Q: What does our DFT code (PBEsol) give for Si: silicon with 1 C, 1 O and 1 H added, in charge state −1, structure 3cf99d?
A: The energy change from the start is -1.41 eV.

Task: estimate the RPBE result for the (101) surface of potarite (HgPd) [P4/mmm, #123].
Answer: activation barrier Ea for dissociating gaseous H₂ on the surface, calculated with the RPBE functional 0.55 eV, H₂ dissociation TS energy (RPBE) 0.55 eV and RPBE energy of H₂ fragments coadsorbed on neighboring sites 0.24 eV

Task: estimate the r2SCAN meta-GGA result for BaNd2CuO5 [P4/mbm] (remark: 4f levels left out).
Answer: theoretical Eg 1.54 eV

Q: What does DFT (PBE) give for the (10-10) surface of hexagonal platinum niobium sulfide (PtNbS₂) [P-6m2, #187]?
A: The surface energy is 0.89 J m-2.

Q: What does r2SCAN meta-GGA give for the (111) surface of orthorhombic lanthanum rhodium germanide (LaRhGe₂) [Cmcm, #63]?
A: The E_vac − EF is 4.02 eV.

In experiments on LiAlO2 (P41212), the formation enthalpy is -1190 kJ/mol, or -3.08 eV/atom (298 K, Kubaschewski's thermochemical tables).
Task: estimate the r2SCAN meta-GGA result for gamma-lithium aluminate.
Answer: ΔEf -2.97 eV per atom

Q: What does our DFT code (r2SCAN) give for BAs with 10^19.75 germanium dopant atoms per cubic centimetre, synthesized at 800 °C with the anion share set to 1?
A: The decimal logarithm of the hole number density per cubic centimetre is 19.75, the log10 of the compensating charge concentration in cm⁻³ is 17.09 and the dopant chemical potential relative to saturation is 0.626 eV.

Q: What does r2SCAN+rVV10 give for tetragonal lanthanum zirconium germanide (LaZrGe) [I4/mmm, #139]?
A: The maximum local magnetic moment is 0.53 μ_B, the saturation magnetisation μ_0M_s is 0.24 T, the magnitude of the spin polarization at the Fermi level is 16 % and the energetic preference for ferromagnetism over the lowest-lying alternative ordering is 15 meV per magnetic atom.

Task: estimate the r2SCAN+rVV10 result for the (0001) surface of hexagonal barium beryllium oxide (BaBe₃O₄) [P-62c, #190].
Answer: surface energy 0.92 J m-2

Task: estimate the DFT (PBEsol) result for tetragonal niobium oxyphosphate [P4/nmm, #129].
Answer: density ρ 4.00 g/cm3

Task: estimate the the learned potential PET-OMATPES (at r2SCAN's structures) result for trigonal AlScTeO₆ [P312, #149].
Answer: ML-potential formation energy E_form -2.608 eV per atom, energy in excess of the mixture or the other attempt from a machine-learned interatomic potential 22 meV per atom and ML-potential pressure P at the DFT lattice parameters -0.4 GPa

Task: estimate the r2SCAN meta-GGA result for CaYS2 [R-3m].
Answer: surface energy of the most stable facet and termination 0.63 J m-2 and work function of the most stable termination of the lowest-energy surface 2.03 eV

In the lab, Ag2SO4 (Fddd) shows a volume of 13.40 Å³/atom (diffraction).
Q: What does r2SCAN meta-GGA give for thenardite-type silver sulfate?
A: The mean atomic volume is 13.7 Å3/atom.

Q: What does r2SCAN+rVV10 give for rhombohedral cesium yttrium iodide (Cs₃YI₆) [R-3, #148]?
A: The ΔEf is -1.72 eV per atom.

Q: What does r2SCAN meta-GGA give for tetragonal sodium calcium yttrium oxide (NaCa₂YO₄) [I4/mmm, #139]?
A: The density ρ is 3.92 g/cm3 and the crystal binding energy relative to isolated atoms is 5.72 eV per atom.

Q: What does VASP (PBE+U) give for Au(100)|MgO|MnO|MnO at −1.5% strain?
A: The electron work function is 4.40 eV, the energy of ordering (ΔE_order) is -40.7 meV, the 2D stress of the film is -8.78 N/m and the interfacial separation energy is 1.45 J m-2.

Task: estimate the RPBE result for orthorhombic intermetallic IrIn₂(011) surface [Fddd, #70].
Answer: DFT-RPBE adsorption energy E_ads of H -0.51 eV, ΔE_ads(CO) at the RPBE level -1.72 eV and energy of adsorption of H minus that of CO using the Hammer–Hansen–Nørskov revised PBE (RPBE) functional 1.22 eV

Q: What does r2SCAN meta-GGA give for trigonal intermetallic Mg₁₀Pd₉Au₂(11-20) surface [P-3, #147]?
A: The surface energy is 1.24 J m-2.

Q: What does r2SCAN+rVV10 give for trigonal gallium aluminum tungsten oxide (GaAlWO₆) [P312, #149]?
A: The magnetization M is 0.00 μ_B/atom.

Task: estimate the VASP (PBEsol with hybrid band edges) result for SnS with 10^18.5 thallium dopant atoms per cubic centimetre, synthesized at 300 °C with the anion share set to 1.
Answer: decimal logarithm of the hole number density per cubic centimetre 18.57 and dopant chemical potential relative to saturation -0.362 eV

Q: What does our DFT code (PBEsol) give for HfO2: polar orthorhombic HfO2 with 1 O, 1 Si, 1 Y and 1 H added, and 2 Hf removed, in charge state −2, structure 3add8c?
A: The energy change from the start is 0.13 eV.

Q: What does r2SCAN+rVV10 give for monoclinic TlSbO₂ [P2₁/m, #11]?
A: The ΔEf is -1.20 eV per atom.

Q: What does r2SCAN+rVV10 give for schafarzikite-type zinc antimonite?
A: The theoretical Eg is 2.91 eV.

Task: estimate the HSE06 hybrid DFT result for monoclinic scandium oxyfluoride [P2₁/c, #14].
Answer: theoretical minimum direct band gap 6.55 eV

Q: What does r2SCAN meta-GGA give for tetragonal intermetallic NaHf₂Pd₂ [I4/mmm, #139] (non-spin-polarized)?
A: The mean atomic volume is 20.0 Å3/atom.

Task: estimate the r2SCAN+rVV10 result for orthorhombic FeIBr [P222₁, #17].
Answer: density ρ 4.43 g/cm3, energy relative to competing phases 67 meV per atom and crystal binding energy relative to isolated atoms 3.08 eV per atom

Task: estimate the r2SCAN meta-GGA result for rhombohedral yttrium oxychloride.
Answer: r2SCAN high-frequency relative permittivity 3.26

Q: What does VASP (PBEsol) give for Si doped with 4×10¹⁴ cm⁻³ B under +0.32% strain?
A: The binding energy is 36.0 meV, the root mean square (RMS) radius is 2.96 nm and the freezeout temperature is 62.0 K.

Q: What does a hybrid's calculation of manganese's light (HSE06 ΔSCF on r2SCAN+U's structure, scaled to measurement) give for Cs3MgCl5 [I4/mcm]?
A: The Eem(Mn²⁺) is 2.25 eV.

Task: estimate the r2SCAN meta-GGA result for tetragonal lanthanum nickel germanide (LaNiGe₃) [I4mm, #107].
Answer: mean atomic volume 18.8 Å3/atom

Task: estimate the r2SCAN+rVV10 result for trigonal TaHgSeS [P3m1, #156].
Answer: mean atomic volume 22.2 Å3/atom

Task: estimate the r2SCAN+rVV10 result for rhombohedral zinc indium sulfide [R3m, #160].
Answer: ΔEf -0.76 eV per atom